First-principles data

In3 N8 V3 [#6] by DFT-PBE => shortest N nearest-neighbour distance 1.711 angstrom, longest center-to-vertex distance in the N coordination polyhedron 2.275 angstrom
Ge1 Se4 Zn3, nanosheet by DFT-PBE (remark: doubtful) => E_vac − E_F 4.95 eV
Se4 Sn1 V1, nanosheet, -0.75% biaxial strain in its plane by PW91 => calculated band gap 0.00 eV
Ga2AlP3 [Cc], +1.5% uniaxial strain along [001] by DFT-PBEsol => calculated lowest direct bandgap 1.899 eV
Ga1 In1 N2 [#8], +1.5% uniaxial strain along [100] by DFT-PBE => volume per atom 13.9 Å^3/atom
Au2 In1 Pd1 [#123], -3% biaxial strain in the (001) plane, other dimensions held by PET-MAD-S 1.6 (machine-learned potential) (remark: without LO-TO splitting) => highest optical phonon frequency at Γ 188 cm-1
Ga2Al4PAs5 [P3m1] by PBEsol+D3(BJ) => calculated lowest direct bandgap 1.130 eV
sulvanite-type copper niobium sulfide [#215] by PBE0 => calculated lowest direct bandgap 3.874 eV
Ta4MnS8 [P63/mmc], -1.2% biaxial strain in the (0001) plane by DFT-PBE => highest spin moment of any atom 3.847 Bohr magnetons, energy difference ΔE with respect to the unstrained lattice 4.341 meV atom⁻¹, mean in-plane stress σ_∥ (positive = tensile) -3.028 GPa [lab value: unstrained Mn0.25TaS2 (alloy): ordered moment = 4.2 μB (for Mn, 4.2 K)]
CaGa2As2 [R-3m], +1% uniaxial strain along [11-20] by DFT-PBE (remark: without LO-TO splitting) => highest optical phonon frequency at Γ 263 cm-1
As2 In3 P1 [#119] by hybrid DFT (HSE06) => calculated band gap 0.90 eV [lab value: As2 In3 P1 (alloy, F-43m): band gap = 0.7 eV (0 K, transmission edge and photoluminescence)]
As1 In2 P1 [#156] by MACE-MPA-0 (machine-learned potential) => volume per atom 28.1 Å^3/atom